[HSE06@PBE] rhodium(III) oxide [R-3c, #167], -0.8% biaxial strain in the (0001) plane: calculated minimum direct energy gap = 2.156 eV [lab value: unstrained Rh2O3 (III, Pbca): band gap 1.2 eV]
[GGA-PBEsol] InAl2N3 [P3m1, #156], on the lattice of GaAl2N3: calculated minimum direct energy gap = 1.494 eV
[GGA-PBE] Sn3V2O8, two-dimensional crystal, +2.4% biaxial strain in its plane: E_vac − E_VBM = 5.65 eV
[PBE+D3(BJ)] HfSnS2Te2 [P3m1, #156], +1% biaxial strain in the (0001) plane, other dimensions held: average distance from each atom to its closest neighbor = 2.699 Å, shortest Hf–neighbor distance in the first coordination shell = 2.548 Å, longest Hf bond length in the first coordination shell = 2.548 Å
[GGA-PBEsol] Hf2TiSe6, two-dimensional crystal: E_vac − E_VBM = 5.35 eV
[PW91] Cd2SSe [P3m1, #156], +1% biaxial strain in the (0001) plane: calculated Eg = 0.63 eV
[MEAM (force field)] CoCu [P-6m2], -1.6% biaxial strain in the (11-20) plane: V/N = 11.4 Å³ per atom
[GGA-PBE] ZrNbCN [R3m, #160]: average DOS within approximately ±0.2 eV of the Fermi level = 0.342 states/eV per atom, average electron speed at the Fermi level = 6.488 10⁵ m/s
[GGA-PBE] InAl3N4 [P3m1, #156], -1.5% biaxial strain in the (0001) plane, other dimensions held: elastic strain energy = 6.960 meV/atom, mean in-plane stress (negative in compression) = -6.422 GPa
[GGA-PBEsol] RhPt [R-3m, #166], -4.5% biaxial strain in the (10-10) plane: a-axis lattice constant = 2.809 Å, c = 12.71 Å, theoretical density = 18.03 g/cc, average distance from each atom to its closest neighbor = 2.602 Å, shortest Pt–neighbor distance in the first coordination shell = 2.602 Å, longest Pt bond length in the first coordination shell = 2.809 Å
[optB88-vdW] PtPdCo2Si4 [Pm, #6], -2% uniaxial strain along [010]: total density of states (TDOS) at EF = 0.290 states/eV per atom
[MACE-MPA-0 (machine-learned potential)] zinc metasilicate [R32, #155], -1% biaxial strain in the (0001) plane: elastic strain energy = 2.661 meV/atom, mean in-plane stress (negative in compression) = -4.756 GPa
[PBE+D3] Ga5P3As2 [I-4m2, #119] (remark: doubtful: it includes the strain energy of another functional's geometry): heat of formation = -0.39 eV per atom
[GFN1-xTB (tight binding)] tungsten triselenide [P4/ncc, #130] (remark: doubtful: it relaxed to a cell whose proportions differ from the given one's by over 8%): hole effective mass (harmonic mean over directions) = 1.040 m0
[GGA-PBEsol] WMo3O12 [Pm]: calculated Eg = 1.33 eV
[GGA-PBEsol] Cu2Ge [P63/mmc], at 6 GPa: average DOS within approximately ±0.2 eV of the Fermi level = 0.278 states/eV per atom
[GGA-PBE] Hf3Ge2 [P63/mmc, #194]: average DOS within approximately ±0.2 eV of the Fermi level = 0.701 states/eV per atom
[GGA-PBEsol] cubic strontium titanate [Pm-3m, #221]: heat of formation = -3.28 eV per atom [lab value: formation enthalpy -1671 kJ/mol, or -3.463 eV/atom (298 K, Kubaschewski's thermochemical tables)]
[GFN1-xTB (tight binding)] Mo4Se7Te [Cm, #8], +2% uniaxial strain along [001], other dimensions held: hole effective mass (harmonic mean over directions) = 2.307 m0
[GGA-PBE] CaF2-type nickel disilicide: total density of states (TDOS) at EF = 0.305 states/eV per atom
[PBEsol+SOC] antifluorite sodium selenide, +2% biaxial strain in the (110) plane: calculated minimum direct energy gap = 1.791 eV
[MACE-MPA-0 (machine-learned potential)] Sr4Bi2O [I4/mmm, #139]: Voigt–Reuss–Hill shear modulus = 25.76 GPa, Young's modulus E in the Hill approximation = 63.66 GPa, C11 = 79.18 GPa, C12 = 20.75 GPa, C13 = 21.24 GPa, C33 = 76.67 GPa
[GGA-PBEsol] CuFe5Se6 [P-3m1, #164], -3% uniaxial strain along [11-20] (remark: doubtful): spin polarization near the Fermi level = -28.86 %, highest spin moment of any atom = 1.929 μ_B
[GGA-PBE] In2SbBi [P21/m, #11], +0.8% biaxial strain in the (001) plane: average DOS within approximately ±0.2 eV of the Fermi level = 0.294 states/eV per atom, mean in-plane stress (negative in compression) = 0.304 GPa